Simulation summary

compound & space group & case & experiment & functional & remark & result \\
\hline
ordered CdSn0.5Ge0.5O3 & R3 & - & - & DFT-PBEsol & doubtful & reciprocal of the direction-averaged inverse hole effective mass 2.446 m₀ \\
BaSi & Cmcm & -1.5% biaxial strain in the (001) plane & unstrained BaSi (Cmcm): volume 30.97 Å³/atom (diffraction) & DFT-PBE & - & V/N 31.1 Å³ per atom \\
magnesium oxide & P4_2/mnm & - & MgO (rock salt, Fm-3m): Poisson's ratio 0.18 (293 K) & DFT-PBEsol & - & elastic stiffness constant C33 205.3 GPa; elastic stiffness constant C44 44.47 GPa; ν (Hill average) 0.352 \\
W2CrO9 & Cmmm & - & - & MS2 & doubtful: it includes the strain energy of another functional's geometry & formation enthalpy -1.79 eV atom⁻¹ \\
AgPd & P3m1 & +1.2% isotropic strain within the (11-20) plane & - & PET-OMat-S (machine-learned potential) & - & E_strained − E_unstrained 2.701 meV atom⁻¹; ⟨σ∥⟩ (tension positive) 2.191 GPa \\
GeSi3C4 & Amm2 & - & - & DFT-PBEsol & - & calculated smallest direct gap 1.383 eV \\
spinel MgRh2O4 & - & - & - & MACE-MPA-0 (machine-learned potential) & - & bulk modulus B 155 GPa \\
ordered PtS0.5Se1.5 & - & two-dimensional crystal & - & rev-vdW-DF2 & doubtful & EA 4.28 eV \\
simple cubic antimony & - & - & volume 31.55 Å³/atom (diffraction) & PET-OMAD-S (machine-learned potential) & - & V/N 28.7 Å³ per atom \\
SiO2 & P6222 & - & - & DFT-PBE & doubtful & reciprocal of the direction-averaged inverse hole effective mass 2.873 m₀ \\
ordered Sc0.375In0.25Al0.375N & C2/m & shear strain of +1.12% between the [100] and [010] directions & - & DFT-PBEsol & - & average nearest-neighbor distance 2.106 angstrom; smallest first-neighbour distance of nitrogen 2.021 angstrom; maximum distance from N to its first-shell neighbors 2.366 angstrom \\
ordered Mg0.75Hg0.25S0.25Te0.75 & Pmm2 & uniaxial [100] strain of +1% & - & DFT-PBEsol & - & conduction-band effective mass 0.15 m₀ \\